We ran HSE06 on NbI₃Br (Cm) and found that its theoretical lowest direct bandgap is 1.37 eV.

We ran HSE06 on Rb₂NbVBr₆ (P3̄m1) and found that its theoretical lowest direct bandgap is 2.78 eV.

When CsKFe₄O₇ (P312) is calculated with HSE06, the theoretical lowest direct bandgap is 3.37 eV and the theoretical density is 5.02 g/cc.

When Na4Ag3Cl7 (I4/mmm) is calculated with HSE06, the theoretical lowest direct bandgap is 4.51 eV.

We ran HSE06 on Ba₂LaTaO₆ (R3̄) and found that its theoretical lowest direct bandgap is 5.30 eV, its theoretical density is 7.12 g/cc and its E_compound − E_competing phases is -13 meV/atom.

We ran r²SCAN+U on La₂CrVO₆ (P2₁/c) and found that its theoretical lowest direct bandgap is 0.99 eV.

When Cs0.5Rb0.5SnI3 (alloy, Pnma) is measured, the band gap is 1.5 eV (film, photoluminescence peak). When CsRbSn₂I₆ (Fm3̄m) is calculated with HSE06, the theoretical lowest direct bandgap is 0.48 eV.

We ran HSE06 on NaLiO (Pnma) and found that its theoretical lowest direct bandgap is 5.43 eV.

We ran r²SCAN+rVV10 on BiMgO₂Cl (P2₁/m) and found that its theoretical lowest direct bandgap is 4.45 eV.

We ran r²SCAN+rVV10 on Sr(OH)₂·H₂O (Pmc2₁) and found that its theoretical lowest direct bandgap is 5.08 eV.

When BaBi2O2F4 (I4/mmm) is calculated with HSE06, the theoretical lowest direct bandgap is 4.43 eV.

When GaAsO₃ (P2₁) is calculated with HSE06, the theoretical lowest direct bandgap is 5.18 eV.

When Cs2BaF4 (I-42d) is calculated with HSE06, the theoretical lowest direct bandgap is 8.13 eV, the theoretical density is 5.09 g/cc and the E_compound − E_competing phases is 76 meV/atom.

When rubidium hexafluorotantalate(V) (RbTaF₆) (R3̄) is calculated with r2SCAN, the theoretical lowest direct bandgap is 7.16 eV.

When Tl2BrCl (Pmn21) is calculated with HSE06, the theoretical lowest direct bandgap is 3.01 eV.

We ran r²SCAN0 on Na2BeCl4 (Pnma) and found that its theoretical lowest direct bandgap is 8.15 eV, its theoretical density is 2.02 g/cc and its E_compound − E_competing phases is -21 meV/atom.